Calculated properties

alpha-quartz SiO2 (P3121), +3% biaxial strain in the (11-20) plane by non-SCC DFTB (tight binding) → cell volume per atom 13.1 A^3/atom; vs measured: unstrained SiO2 (P3221): volume 12.56 Å³/atom (diffraction)
tetragonal bismuth ferrite by PET-OMat-S (machine-learned potential) (remark: not the ground state) → cell volume per atom 13.9 A^3/atom; vs measured: BiFeO3 (R3c): volume 12.40 Å³/atom (10 K, diffraction)
monoclinic GeSb2S2Te2 (#8), at 1 gigapascals by DFT (LDA) → cell volume per atom 26.8 A^3/atom
NiAs-type molybdenum mononitride, under uniaxial strain of -1.5% in the [1-100] direction by PET-OMAD-S (machine-learned potential) → cell volume per atom 9.7 A^3/atom; vs measured: unstrained MoN (P63mc): volume 10.01 Å³/atom (diffraction)
GaAl2As3 (Imm2) by MACE-MPA-0 (machine-learned potential) → cell volume per atom 23.5 A^3/atom
monoclinic NbMoS3 (#11) by SCAN → cell volume per atom 17.3 A^3/atom
trigonal TiWCN (#156), under uniaxial strain of -3% in the [0001] direction by DFT-PBEsol → cell volume per atom 9.8 A^3/atom
orthorhombic Cu2AlGaO4 (#44) by SevenNet-0 (machine-learned potential) → cell volume per atom 10.8 A^3/atom
hexagonal Pd2Ge (#194), at 6 gigapascals by DFT-PBE → cell volume per atom 14.8 A^3/atom
rhombohedral InAlO3 (#161) by DFT-PBEsol → cell volume per atom 10.3 A^3/atom
cubic perovskite potassium nickel trifluoride (#221) by DFT-PBE → cell volume per atom 13.3 A^3/atom
AgCuAl (C2/m), +3% biaxial strain in the (001) plane by EAM (force field) (remark: doubtful: it relaxed to a cell whose proportions differ from the given one's by over 8%) → cell volume per atom 15.7 A^3/atom
rhombohedral MgInAlO4 (#160), under uniaxial strain of -1% in the [1-100] direction by DFT-PBE → cell volume per atom 11.5 A^3/atom
Co2SbAsS2 (P21), -1.6% biaxial strain in the (001) plane by DFT-PBE → cell volume per atom 15.2 A^3/atom
Cr3Si-type Nb3Os by DFT-PBE → cell volume per atom 17.1 A^3/atom; vs measured: volume 16.79 Å³/atom (diffraction)
cubic TaSTe (#216) by DFT-PBEsol → cell volume per atom 23.7 A^3/atom
hexagonal dicobalt silicide (Co2Si) (#194), at 3 gigapascals by MACE-MPA-0 (machine-learned potential) → cell volume per atom 10.7 A^3/atom; vs measured: Co2Si (Pnma) at ambient pressure: volume 10.89 Å³/atom (diffraction)
trigonal Pb3Si3C2 (#156) by DFT (LDA) → cell volume per atom 18.1 A^3/atom
B32 lithium aluminide by DFT-PBE → cell volume per atom 16.1 A^3/atom
trigonal CuSbCl2I2 (#156) by PBE+D3(BJ) → cell volume per atom 27.8 A^3/atom
Mn2RuO4 (Cmce) by PBE+U → cell volume per atom 11.7 A^3/atom
wurtzite cadmium sulfide (#186), (0001) biaxial strain, ε = +1.5% by Stillinger-Weber (force field) → cell volume per atom 25.4 A^3/atom; vs measured: unstrained CdS (P63mc): volume 25.12 Å³/atom (diffraction)
orthorhombic HfTi3Si2Ge2 (#47) by DFT-PBE → cell volume per atom 16.2 A^3/atom
cubic CsPbBr3 (Pm-3m), +0.75% biaxial strain in the (001) plane by LAK → cell volume per atom 43.3 A^3/atom; vs measured: unstrained CsPbBr3 (Pm-3m): volume 40.45 Å³/atom (diffraction)
cubic lanthanum dihydride by DFT (LDA) → cell volume per atom 14.3 A^3/atom; vs measured: volume 15.09 Å³/atom (diffraction)
zinc-blende gallium arsenide, (001) biaxial strain, ε = -3% by MACE-MPA-0 (machine-learned potential) → cell volume per atom 23.0 A^3/atom; vs measured: unstrained GaAs (F-43m): volume 22.59 Å³/atom (diffraction)
trigonal ordered MgBr1.5I0.5 (#156), at 2 gigapascals by r²SCAN+rVV10 → cell volume per atom 26.3 A^3/atom
trigonal zirconia (ZrO2) (#152) by DFT-PBEsol → cell volume per atom 25.1 A^3/atom; vs measured: ZrO2 (P21/c): volume 11.73 Å³/atom (298 K, diffraction)
Ta5TiC3Si3 (Cm), -2.25% biaxial strain in the (001) plane by DFT-PBEsol → cell volume per atom 13.3 A^3/atom
tetragonal BaSrHf2O6 (#123), (001) biaxial strain, ε = +1.5% by r²SCAN+rVV10 → cell volume per atom 14.4 A^3/atom
orthorhombic Rh2CoPtAl4 (#65) by DFT-PBEsol → cell volume per atom 13.0 A^3/atom
TiWAl6 (P4/mmm), -2.4% biaxial strain in the (001) plane by PET-OMAD-S (machine-learned potential) → cell volume per atom 14.5 A^3/atom